Ir5Nb (space group P2/m, monoclinic) | HSE | volume: 14.4 Å³/atom
PdNi11Ta2Ca2 (space group I4/mmm, tetragonal) | MACE-MPA-0 (machine-learned potential) | volume: 13.6 Å³/atom
RuRb2Cl5Br (space group I4mm, tetragonal) | r²SCAN | volume: 28.3 Å³/atom
InZnCsP2 (space group C2/m, monoclinic) | r²SCAN | volume: 28.5 Å³/atom
Pt3PdTi4 (space group Fmm2, orthorhombic) | EAM (force field) | volume: 16.3 Å³/atom
2H-zinc sulfide | PET-OMAD-S (machine-learned potential) | volume: 19.2 Å³/atom; vs measured: volume 19.81 Å³/atom (diffraction)
Co8Mo (space group I4/mmm, tetragonal) | EAM (force field) (remark: doubtful: it relaxed to a cell whose proportions differ from the given one's by over 8%) | volume: 11.7 Å³/atom
Pd2BaSb2 (space group P4/nmm, tetragonal) | GGA-PBEsol | volume: 23.7 Å³/atom
CdZnCa4N4 (space group Cmmm, orthorhombic) | PET-OMAD-S (machine-learned potential) | volume: 16.2 Å³/atom
CdMgTe2 (space group C2/m, monoclinic) | PET-MAD-S 1.6 (machine-learned potential) | volume: 27.4 Å³/atom
Cu2LaTlCl6 (space group R-3, rhombohedral) | PET-MAD-S 1.6 (machine-learned potential) | volume: 30.7 Å³/atom
TaCo6Si6 (space group P6/mmm) | r²SCAN | volume: 11.5 Å³/atom
Ir2VTiSc (space group I-4m2, tetragonal) | MACE-MPA-0 (machine-learned potential) (remark: doubtful: it relaxed to a cell whose proportions differ from the given one's by over 8%) | volume: 17.9 Å³/atom
AgLi5Y4La2 (space group I4/mmm, tetragonal) | PET-OMat-S (machine-learned potential) | volume: 26.5 Å³/atom
Cs2La2SeSTe2 (space group Pm, monoclinic) | HSE | volume: 38.8 Å³/atom
Al4Pt7Ni (space group Pm, monoclinic) | GGA-PBEsol | volume: 14.1 Å³/atom